Compound & Space group & System & Method & Remark & Result & expt. \\
\hline
LuAP & R32 & on the lattice of ScAlO3 & DFT (PBE) & - & lowest zone-centre optic mode frequency (negative when imaginary) 136.3 cm-1 & - \\
MnPt2Pd9 & P-3m1 & - & DFT (PBE) & doubtful & near-Fermi-level density of states (DOS, window half-width ≈ 0.4 eV) 1.248 states/eV per atom; spin polarisation near the Fermi level 2.64 % & - \\
Co2ThGe2 & P4/nmm & spins alternating (110) planes & r2SCAN meta-GGA & doubtful & largest single-site spin moment (m_max) 0.853 Bohr magnetons & - \\
MgTe & Fm-3m & started as P3221 & PBE+D3(BJ) & - & mean atomic volume 25.4 Å³/atom & MgTe (P63mc): volume = 33.00 Å³/atom (diffraction) \\
ScInGa2S6 & P-3m1 & - & HSE06 hybrid DFT & doubtful: the result may owe much to the strain of another method's geometry & theoretical minimum direct band gap 0.935 eV & - \\
AlB3As4 & Amm2 & - & optB86b-vdW & - & theoretical minimum direct band gap 0.638 eV & - \\
AlB2-type vanadium diboride & - & - & DFT (PBE) & - & near-Fermi-level density of states (DOS, window half-width ≈ 0.2 eV) 0.411 states/eV per atom; average vF 4.820 10⁵ m/s; G_VRH 240.7 GPa; VRH Young's modulus 563.0 GPa; elastic tensor component C11 680.5 GPa; elastic tensor component C12 121.9 GPa & Young's modulus = 510 GPa \\
Si7C & P-43m & +1.6% biaxial strain in the (111) plane & r2SCAN meta-GGA & - & theoretical band-gap energy 0.00 eV & - \\
In5GaAs6 & Pmm2 & - & r2SCAN meta-GGA & - & density 5.507 g/cc; average distance from each atom to its closest neighbor 2.581 Å; cell parameter a 4.267 Å; b 12.82 Å; c lattice constant 6.026 Å; average of the 4 shortest interatomic distances from the In site 2.638 Å & - \\
Sn4TiS10 & P-3m1 & - & DFT-LDA & - & conduction-band effective mass 0.87 m₀ & - \\
Ni2Ca2Ge & Fdd2 & - & DFT (PBE) & - & mean atomic volume 19.4 Å³/atom & - \\
TiAl2BaO6 & P4/mmm & - & rigid-ion Morse (force field) & - & elastic tensor component C11 176.1 GPa; elastic tensor component C12 243.9 GPa; elastic tensor component C13 128.3 GPa; elastic tensor component C33 298.8 GPa; elastic tensor component C44 6.36 GPa & - \\
HfTi3O8 & Cmmm & -1% uniaxial strain along [100] & GFN1-xTB (tight binding) & - & direction-averaged hole mass mh (harmonic mean) 0.792 m₀; energy difference ΔE with respect to the unstrained lattice 0.841 meV atom⁻¹; uniaxial tensile stress (negative in compression) -2.742 GPa & - \\
copper indium oxide & P4mm & - & optB88-vdW & doubtful: it includes the strain energy of another functional's geometry & formation energy per atom -0.90 eV per atom & - \\
NiMnB2P2 & Pm & -2.4% biaxial strain in the (010) plane & MACE-MPA-0 (machine-learned potential) & - & mean atomic volume 10.2 Å³/atom & - \\
Cs2SiF6 & Fm-3m & +2% uniaxial strain along [111] & DFT (PBEsol) & - & lowest zone-centre optic mode frequency (negative when imaginary) 57.79 cm-1; mean clamped-ion dielectric constant 2.047; n_avg (long-wavelength limit, mean over directions) 1.431; signed birefringence (nε − nω) 0.000 & unstrained Cs2SiF6 (cubic, Fm-3m): refractive index = 1.391 (at 589 nm) \\
MoCoSi & P-62m & - & WC & - & near-Fermi-level density of states (DOS, window half-width ≈ 0.2 eV) 1.107 states/eV per atom & - \\
wurtzite SnC & P63mc & +0.75% biaxial strain in the (0001) plane & GLLB-SC & - & conduction-band effective mass 0.08 m₀ & - \\
infinite-layer CuCaO2 & - & - & PBE+U & - & near-Fermi-level density of states (DOS, window half-width ≈ 0.2 eV) 0.167 states/eV per atom; average vF 7.046 10⁵ m/s & - \\
W4SeS7 & R3m & -1% biaxial strain in the (0001) plane & SevenNet-l3i5+D3(BJ) (machine-learned potential) & - & energy difference ΔE with respect to the unstrained lattice 2.994 meV atom⁻¹; avg. in-plane stress (+ = tension) -2.789 GPa & - \\
NiCuSrAs2 & I-4m2 & +2.25% biaxial strain in the (110) plane, other dimensions held & DFT (PBE) & - & near-Fermi-level density of states (DOS, window half-width ≈ 0.2 eV) 0.500 states/eV per atom & - \\
InB5N6 & P3m1 & - & PBE+D3(BJ) & - & density 3.285 g/cc; average distance from each atom to its closest neighbor 1.623 Å; cell parameter a 2.550 Å; c lattice constant 22.70 Å; average of the 3 shortest interatomic distances from the In site 2.374 Å & - \\
Hf3GeO8 & P-43m & - & r2SCAN meta-GGA & without LO-TO splitting & ω_max(Γ) 761 cm-1 & - \\
AlInCo4Fe2 & R-3m & +1.2% biaxial strain in the (0001) plane & DFT (PBEsol) & - & largest single-site spin moment (m_max) 2.752 Bohr magnetons; energy difference ΔE with respect to the unstrained lattice 3.881 meV atom⁻¹; avg. in-plane stress (+ = tension) 4.479 GPa & - \\